DFT-r2SCAN gives In5AlAs6 [Cm, no. 8] (using the In5AlSb6 cell parameters) a mean distance to the nearest neighbour of 2.767 Å and a mean distance from the As site to its 4 nearest neighbours of 2.812 Å.
MS2 predicts that α-Zr [P63/mmc] has a calculated band gap of 0.0 eV. As measured, it has a band gap of 0 eV (a metal, no gap).
DFT-PBEsol predicts that c-Na3PS4 (+4.5% uniaxial strain parallel to [111]) (remark: without LO-TO splitting) has a top optical phonon of 520 cm-1. As measured, unstrained Na3PS4 (P-421c) has a highest zone-centre phonon of 570 cm⁻¹ (powder, 100 K, Raman).
DFT-PBE predicts that TiMoGe [P3m1] (remark: doubtful: it includes the strain energy of another functional's geometry) has an energy of formation of 0.0 eV/atom.